DFT results

PdCrO2 [R-3m] by SCAN -> lattice parameter a 2.915 angstrom, c-axis lattice parameter 18.118 angstrom [expt.: a = 2.923, c = 18.093 Å (delafossite, 300 K, hexagonal setting, synchrotron X-ray powder diffraction)]
CsNbB2O6 [Pmn2_1] by r2SCANh -> calculated band gap 4.72 eV
zincblende aluminum arsenide [F-43m] by B3LYP -> Debye temperature θ_D 412 K [expt.: Debye temperature = 400 K (sphalerite)]
BaAg2SnS4 [I222] by revPBE+D3 -> lattice parameter a 6.858 angstrom, cell parameter along the b axis 7.097 angstrom, c-axis lattice parameter 7.919 angstrom [expt.: a = 6.854, b = 7.127, c = 8.117 Å (diffraction, on the paper's own axes)]
nickel orthovanadate (Ni3V2O8) [Cmce] by r2SCAN+U -> formation energy per atom -1.90 eV per atom
Cr3B4 [Immm] by vdW-DF2 -> formation energy per atom -0.28 eV per atom [expt.: formation enthalpy = -281.2 kJ/mol, or -0.4163 eV/atom (orthorhombic, 298 K)]
geikielite (MgTiO3) [R-3] by HSE -> volume per atom 10.2 Å^3/atom [expt.: volume = 10.25 Å³/atom (diffraction)]
lacunar spinel GaMo4S8 [F-43m] by r2SCANh -> lattice parameter a 9.769 angstrom [expt.: a = 9.74 Å (diffraction)]